CuPdAu7 in P312 by HSE06 => enthalpy of formation -0.06 eV atom⁻¹
Ag$_{2}$BiSbSe$_{4}$ in P2/m by MACE-MPA-0 (machine-learned potential) => enthalpy of formation -0.24 eV atom⁻¹
ZrPdGe (zirconium palladium germanide) in P6$_{3}$mc by MS2 => enthalpy of formation -0.91 eV atom⁻¹
HfSi in Cmcm by rSCAN (remark: doubtful: it includes the strain energy of another functional's geometry) => enthalpy of formation -0.86 eV atom⁻¹ [observed: HfSi (Pnma): formation enthalpy -142.26 kJ/mol]
BaSr$_{2}$W$_{2}$O$_{9}$ (barium strontium tungsten oxide) in R3m by LDA => enthalpy of formation -3.15 eV atom⁻¹
Al$_{2}$Ga$_{2}$SnSb$_{2}$Te in C2 by r2SCAN => enthalpy of formation -0.21 eV atom⁻¹
intermetallic Hf$_{2}$Rh in P$\bar{3}$m1 by PBEsol => enthalpy of formation -0.41 eV atom⁻¹ [observed: Hf2Rh (Fd-3m): formation enthalpy -201 kJ/mol (give or take 0.016)]
BaCaScTaO$_{6}$ in F$\bar{4}$3m by r2SCAN+D3(BJ)-ATM => enthalpy of formation -3.46 eV atom⁻¹